At the HSE06 hybrid DFT level, FeCo3Pt (P21/m) (at 8 GPa) shows a computed VBM–CBM gap of 0.00 eV. According to r2SCAN-L, GaLu$_{4}$Mg$_{3}$ (P4/mmm) (in the Mg$_{3}$Y$_{4}$Ga lattice) has a computed VBM–CBM gap of 0.00 eV. At the DFT (PBEsol) level, GaLi$_{2}$MnSe$_{4}$ (P2/m) (collinear AFM, moments changing sign from one (001) plane to the next) shows a computed VBM–CBM gap of 0.00 eV. According to HLE17, Br$_{6}$CdCrK (P312) (biaxially strained by -0.5% in the (0001) plane) has a computed VBM–CBM gap of 1.63 eV. At the DSH level, Bi2O3 (P31c) (-3.6% biaxial strain in the (0001) plane, other dimensions held) shows a computed VBM–CBM gap of 2.34 eV. Experiment gives unstrained Bi2O3 (P21/c) a band gap of 2.8 eV (approximate). At the DFT (PBEsol) level, AlMgScTe$_{4}$ (I-4) shows a computed VBM–CBM gap of 1.30 eV. According to HSE06+D3(BJ), 1T-niobium disulfide (under uniaxial strain of -0.5% in the [0001] direction) has a computed VBM–CBM gap of 0.00 eV. In experiments on unstrained NbS2 (P63/mmc), the band gap is 0 eV (a metal, no gap). According to HSE06 hybrid DFT, ZrVS3Se (Pm) (+0.75% uniaxial strain along [010]) (remark: doubtful) has a computed VBM–CBM gap of 0.30 eV. According to HSE06 hybrid DFT, InMnRh$_{2}$ (P4/mmm) (biaxially strained by -1% in the (001) plane) has a computed VBM–CBM gap of 0.00 eV. According to evGW0@r2SCAN, Hf$_{2}$PtS$_{2}$Se$_{4}$ (Cm) (under uniaxial strain of -1% in the [001] direction) has a computed VBM–CBM gap of 1.75 eV. At the vdW-DF level, La2CuO4 (Cmce) (+3% uniaxial strain along [010]) shows a computed VBM–CBM gap of 0.00 eV. At the HSE12s level, Ca$_{4}$Sn$_{2}$Zn (R-3m) shows a computed VBM–CBM gap of 0.00 eV. At the DFT (PBEsol) level, SrPdNiGa5 (Imm2) (+2.25% shear strain between [100] and [001]) shows a computed VBM–CBM gap of 0.00 eV. According to evGW@r2SCAN, Rb2KAg3Sb2 (R-3m) (+2% biaxial strain in the (10-10) plane) has a computed VBM–CBM gap of 2.13 eV. At the DFT (PBEsol) level, Fe$_{2}$V$_{3}$ (P4/mmm) shows a computed VBM–CBM gap of 0.00 eV. At the DFT-LDA level, Cu4SnGeTe6 (Cm) (-0.5% uniaxial strain along [010]) shows a computed VBM–CBM gap of 0.00 eV. According to HSE06 hybrid DFT, Pt$_{4}$Si$_{4}$TiZr$_{2}$ (Immm) (under uniaxial strain of +1.2% in the [010] direction) has a computed VBM–CBM gap of 0.00 eV. According to r2SCAN meta-GGA, Ni3Co4 (I4/mmm) has a computed VBM–CBM gap of 0.00 eV. According to HSE06 hybrid DFT, BBrO$_{3}$Sn$_{2}$ (P321) has a computed VBM–CBM gap of 3.35 eV. At the PBEsol+D3(BJ) level, C$_{18}$H$_{10}$F$_{2}$N$_{2}$O$_{4}$ (P-1) (at 1 GPa) shows a computed VBM–CBM gap of 0.00 eV. At the HSE06 hybrid DFT level, FeSbSe (P2$_{1}$/c) (biaxially strained by -1.2% in the (001) plane) (remark: doubtful: the step to a band edge, which was taken from another method's bands, may not hold here) shows a computed VBM–CBM gap of 1.20 eV. According to DSH, Cl$_{6}$CsInPb (P312) (biaxially strained by +0.75% in the (0001) plane) has a computed VBM–CBM gap of 6.41 eV. According to HSE06 hybrid DFT, In$_{3}$Pt$_{2}$ (P-3m1) (under uniaxial strain of -4.5% in the [0001] direction) has a computed VBM–CBM gap of 0.00 eV. At the HISS level, Co$_{2}$GaZn (I4/mmm) shows a computed VBM–CBM gap of 0.00 eV. At the HSE06+D3 level, C$_{10}$H$_{8}$N$_{2}$S$_{2}$ (P2$_{1}$/c) shows a computed VBM–CBM gap of 3.78 eV. At the GW (G0W0 from r2SCAN) level, CsH$_{5}$O$_{8}$P$_{2}$ (P-1) (biaxially strained by -1.5% in the (100) plane) shows a computed VBM–CBM gap of 8.95 eV. According to r2SCAN meta-GGA, F$_{6}$In$_{2}$V (C2/m) (ISPIN = 1) has a computed VBM–CBM gap of 0.00 eV. According to r2SCAN+SOC, CsFeF6 (R-3m) has a computed VBM–CBM gap of 2.09 eV. According to HSE06 hybrid DFT, Pd$_{3}$Sc$_{2}$Y (P4/mmm) (at 10 GPa) has a computed VBM–CBM gap of 0.00 eV. According to HSE06 hybrid DFT, Cd$_{4}$S$_{3}$Se$_{3}$Sn$_{2}$ (Cm) (in the Pb$_{4}$Sn$_{2}$S$_{3}$Se$_{3}$ lattice) (remark: doubtful: the cells may differ in a second way, such as a distortion that only some of them made, so their differences needn't come from the stated change) has a computed VBM–CBM gap of 1.13 eV. At the r2SCAN+D4 level, CH$_{6}$N$_{4}$O$_{4}$ (P2$_{1}$/c) (at 6 GPa) shows a computed VBM–CBM gap of 2.16 eV. According to r2SCAN meta-GGA, PtSi$_{2}$Zr$_{2}$ (Immm) has a computed VBM–CBM gap of 0.00 eV.